First-principles data

## CdPbSe₂ [P3m1], external pressure of 2 GPa
HSE06 results
volume per atom: 32.1 A^3/atom

## WNb₆TaC₄ [P3m1], (0001)-plane biaxial strain: -0.5%
PBEsol results
volume per atom: 13.5 A^3/atom

## B₂Al₂NP₃ [P3m1], +1% uniaxial deformation along [112̄0]
PET-OMat-S (machine-learned potential) results
volume per atom: 13.7 A^3/atom

## Zr₆SiGe₅ [C2]
PBEsol results
volume per atom: 18.1 A^3/atom

## InCu₂BSe₄ [Ama2]
PBEsol results
remark: doubtful: it relaxed to a cell whose proportions differ from the given one's by over 8%
volume per atom: 20.2 A^3/atom

## BaRb₂SiSe₄ [I4̄2m]
MACE-MPA-0 (machine-learned potential) results
volume per atom: 37.4 A^3/atom

## AlLiCu₄ [C2/m], +1% uniaxial deformation along [001]
PET-OMat-S (machine-learned potential) results
volume per atom: 12.4 A^3/atom

## Al₃Ni₂ [I4/mmm]
N12 results
volume per atom: 12.2 A^3/atom

## Sn₂Ni₃Co [P3̄m1], (0001)-plane biaxial strain: -1.2%
PET-OMat-S (machine-learned potential) results
volume per atom: 13.6 A^3/atom

## C2H6Br5SeTa [Cmc21]
SCAN+rVV10 results
volume per atom: 19.5 A^3/atom

## NiPtGa₂N [P4/mmm], external pressure of 10 GPa
HSE06 results
volume per atom: 11.9 A^3/atom

## α-Ti₃C₂Si
HSE06 results
volume per atom: 11.8 A^3/atom
measured: volume = 11.89 Å³/atom (diffraction)

## ordered Hg₀.₄Zn₀.₆S [R3m], -2% uniaxial deformation along [11̄00]
r2SCAN results
volume per atom: 21.9 A^3/atom

## Ni₂HfSi₂ [I4/mmm], +0.5% uniaxial deformation along [110]
r2SCAN results
volume per atom: 13.3 A^3/atom

## Sn₂InAuCu [P3m1]
PET-OMat-S (machine-learned potential) results
volume per atom: 23.6 A^3/atom

## MgCaRb₂Sb₂ [P4̄m2], -1% uniaxial deformation along [001]
SCAN0 results
volume per atom: 36.8 A^3/atom

## C₁₈H₁₅ClF₃NO [P1]
LDA results
volume per atom: 9.3 A^3/atom

## In₁₂NiCo₃ [Amm2], external pressure of 6 GPa
PET-OMAD-S (machine-learned potential) results
volume per atom: 18.9 A^3/atom

## CoRh₂ [C2/m], -1.5% uniaxial deformation along [010]
MACE-MPA-0 (machine-learned potential) results
volume per atom: 13.2 A^3/atom

## GaCa₂NaO₄ [I4̄2m]
vdW-DF3-opt1 results
volume per atom: 14.4 A^3/atom

## MoSnS₄ [Pmma], (010)-plane biaxial strain: +0.8%
rev-vdW-DF2 results
volume per atom: 20.2 A^3/atom

## CuPd₂Ge [Fm3̄m]
r2SCAN results
volume per atom: 13.9 A^3/atom

## In₆AgCuNi₄ [P2/m]
PBEsol results
volume per atom: 17.8 A^3/atom

## Nb2AlW12 [I4/m]
PBEsol results
volume per atom: 15.8 A^3/atom

## In₃ScS₆ [R3̄]
HSE06 results
volume per atom: 21.8 A^3/atom

## PbRhSc₃Y₃Si [P6̄], (0001)-plane biaxial strain: -2.4%
PET-MAD-S 1.6 (machine-learned potential) results
volume per atom: 23.4 A^3/atom

## CaS2 [Pna21]
vdW-DF-C09 results
volume per atom: 21.9 A^3/atom

## Be₂Hg₃S₅ [R3m]
PET-OMat-S (machine-learned potential) results
volume per atom: 21.5 A^3/atom

## CuSiP₂ [I4̄2d], -3.6% uniaxial deformation along [100]
PET-OMAD-S (machine-learned potential) results
volume per atom: 17.4 A^3/atom

## WUB₄ [Cmmm], (001)-plane biaxial strain: +1%
PET-OMat-S (machine-learned potential) results
volume per atom: 10.6 A^3/atom

## HgAl2Po4 [I-4], +3% biaxial strain in the (001) plane
r2SCAN results
volume per atom: 36.6 A^3/atom

## Ga₅N₂P₂As [F222]
r2SCAN results
volume per atom: 16.7 A^3/atom